SevenNet-0 (machine-learned potential) run on Al2 Ga1 In1 O6 [No. 8], (010)-plane biaxial strain: -2% finished: atomic volume = 11.0 A^3/atom
PET-OMAD-S (machine-learned potential) run on Au1 C6 [No. 191], at 3 GPa finished: atomic volume = 11.3 A^3/atom
PET-OMat-S (machine-learned potential) run on As2 In4 P1 Sb1 [No. 38] finished: atomic volume = 30.5 A^3/atom
SevenNet-0+D3(BJ) (machine-learned potential) run on Sb2 Sc2 Se3 Te3 [No. 8] finished: atomic volume = 27.5 A^3/atom
GGA-PBEsol run on AgInCu [Imm2] finished: atomic volume = 16.5 A^3/atom
PET-OMAD-S (machine-learned potential) run on Ca1 S2 Se2 Sn3 [No. 123] finished: atomic volume = 24.8 A^3/atom
GGA-PBEsol run on Heusler LuCu2In [No. 225] finished: atomic volume = 16.7 A^3/atom [experimental value: volume 17.24 Å³/atom (diffraction)]
r²SCAN run on N3 W4 [No. 139], at 8 GPa finished: atomic volume = 10.9 A^3/atom
GGA-PBE run on hexagonal LiIO3 finished: atomic volume = 13.8 A^3/atom [experimental value: volume 13.44 Å³/atom (diffraction)]
PET-MAD-S 1.6 (machine-learned potential) run on Hf1 N6 Zr5 [No. 8], (001)-plane biaxial strain: -2.4% finished: atomic volume = 11.5 A^3/atom
GGA-PBE run on Br2 Cs1 F1 Pb1 [No. 123], -0.75% uniaxial strain parallel to [110] finished: atomic volume = 36.0 A^3/atom
GGA-PBE run on Cu2 Mo1 S6 Sn1 [No. 146] finished: atomic volume = 19.6 A^3/atom
SevenNet-0 (machine-learned potential) run on ordered GaAs0.25P0.75 [No. 215] finished: atomic volume = 21.5 A^3/atom
PBE+D3(BJ) run on rhombohedral SbI3 [R-3], +3% biaxial strain in the (0001) plane finished: atomic volume = 42.0 A^3/atom [experimental value: unstrained SbI3 (R-3): volume 42.20 Å³/atom (diffraction)]
PBE+D3(BJ) run on Mo3 Re1 S8 [No. 187], at 1 GPa finished: atomic volume = 16.8 A^3/atom
PET-OMat-S (machine-learned potential) run on Hf3N2 [R3m] finished: atomic volume = 14.0 A^3/atom